PBEsol predicts that Sr2GeO4 (Fddd, #70) (uniaxial [100] strain of +1.6%) has a volume per atom of 16.0 Å³/atom.
PET-OMat-S (machine-learned potential) gives Al2In4N3As3 (P3m1, #156) a volume per atom of 20.3 Å³/atom.
PBEsol gives RuMo15 (Pm-3m, #221) a volume per atom of 15.2 Å³/atom.
MACE-MPA-0 (machine-learned potential) predicts that Pb2SeS (P4/mmm, #123) (+0.75% (001) biaxial strain) has a volume per atom of 29.2 Å³/atom.
r²SCAN gives MnNF (Pmn21) (at 2 GPa) a volume per atom of 9.8 Å³/atom.
PET-MAD-S 1.6 (machine-learned potential) predicts that Cd3Au4Zr2 (P-3m1, #164) has a volume per atom of 19.5 Å³/atom.
r²SCAN predicts that A15 V3Pt (Pm-3n) (at 1.5 GPa) has a volume per atom of 13.6 Å³/atom. Experimentally, V3Pt (Pm-3n) at ambient pressure has a volume of 13.89 Å³/atom (diffraction).
PBEsol gives BaSrCr4O8 (P-31m) a volume per atom of 14.5 Å³/atom.
PBEsol predicts that HfTi3N2 (P4mm) (+2.25% uniaxial strain along [001]) has a volume per atom of 12.9 Å³/atom.
PBEsol predicts that FeSi (P21/c, #14) (uniaxial [100] strain of +0.8%) has a volume per atom of 10.8 Å³/atom.
LDA predicts that C18H4Cl4As4S4 (P-1) (at 2 GPa) has a volume per atom of 13.3 Å³/atom.
r²SCAN gives Sn2Co3 (P4/mmm, #123) a volume per atom of 14.6 Å³/atom.
r²SCAN+D3(BJ) predicts that C14H8Hg2I4S6 (P-1) has a volume per atom of 18.1 Å³/atom. Experiment gives it a volume of 17.91 Å³/atom (100 K, diffraction).
r²SCAN predicts that IrLaAs (I41md, #109) (uniaxial [100] strain of -3%) has a volume per atom of 22.0 Å³/atom.
PBEsol gives SnCuSb2 (I-42d, #122) (3 GPa) a volume per atom of 27.6 Å³/atom.
MACE-MPA-0 (machine-learned potential) gives Pd5Ni (P-62m) a volume per atom of 14.9 Å³/atom.